First-principles data

Crystal & Space group & System & Method & Remark & Result & experimental value \\
\hline
Sn$_{2}$Zn$_{2}$Cu$_{4}$Se$_{7}$S & P1, no. 1 & - & LDA & - & computed VBM–CBM gap 0.00 eV & - \\
Co$_{3}$ScB$_{2}$ & P6/mmm, no. 191 & - & LDA (VWN) & - & D(E) averaged from about 0.4 eV below to about 0.4 eV above E$_{F}$ 0.599 states/eV per atom & - \\
BiZn$_{3}$Ca$_{3}$Sb$_{2}$H$_{3}$ & R3, no. 146 & - & LDA & - & computed VBM–CBM gap 0.87 eV & - \\
barium zincate & P3$_{1}$21, no. 152 & - & r²SCAN & - & cell volume per atom 16.8 Å³ per atom & volume 16.84 Å³/atom (diffraction) \\
CuWTa$_{2}$ & Fm$\bar{3}$m, no. 225 & - & PBEsol & - & lowest q = 0 optical phonon frequency ν$_{opt}$ (minus sign if imaginary) 132.8 cm^-1 & - \\
Rh$_{3}$Si & I4/mcm, no. 140 & - & PET-OMAD-S (machine-learned potential) & without LO-TO splitting & highest Γ-point phonon frequency 404 cm^-1 & - \\
Mg2ScSn & P4/mmm & - & PBEsol & without LO-TO splitting & highest Γ-point phonon frequency 270 cm^-1 & - \\
calcium pyrovanadate & P$\bar{1}$, no. 2 & (001) biaxial strain, ε$_{∥}$ = +2%, ε$_{⊥}$ = 0 & HSEsol & - & computed smallest direct gap 4.460 eV & unstrained Ca2V2O7 (P-1): band gap 2.67 eV (powder, UV-visible absorption edge) \\
Ge$_{3}$Se & Cmcm, no. 63 & - & r²SCAN+rVV10 & - & formation energy 0.29 eV/atom & - \\
magnesium orthogermanate & Fd$\bar{3}$m, no. 227 & - & PET-MAD-S 1.6 (machine-learned potential) & - & cell volume per atom 10.0 Å³ per atom & volume 10.01 Å³/atom (diffraction) \\
Ta$_{3}$HfC$_{2}$N$_{2}$ & P3m1, no. 156 & - & PBEsol & - & computed VBM–CBM gap 0.00 eV & - \\
ZnMg$_{3}$S$_{3}$Te & Pm, no. 6 & - & PBEsol & - & electron effective mass 0.22 m_e & - \\
PtS & P42/m & +1.5% biaxial strain in the (001) plane, other dimensions held & PBEsol & - & lowest q = 0 optical phonon frequency ν$_{opt}$ (minus sign if imaginary) 67.95 cm^-1 & - \\
AlB$_{2}$N$_{2}$P & I$\bar{4}$m2, no. 119 & at 20 gigapascals & DD-r²SCANH & - & computed smallest direct gap 2.255 eV & - \\
Ga$_{2}$In$_{2}$AlAs$_{5}$ & Cm, no. 8 & - & HSE06 & - & directionally averaged hole effective mass (harmonic mean) 0.144 m_e; ΔE$_{mix}$ vs. Imm2 Al$_{3}$Ga$_{2}$As$_{5}$ and Imm2 In$_{3}$Ga$_{2}$As$_{5}$ 3.188 meV/atom & - \\
InTa$_{3}$ & P4/mmm, no. 123 & - & SCAN & - & D(E) averaged from about 0.2 eV below to about 0.2 eV above E$_{F}$ 0.548 states/eV per atom; ⟨v$_{F}$⟩ 3.827 10⁵ m/s & - \\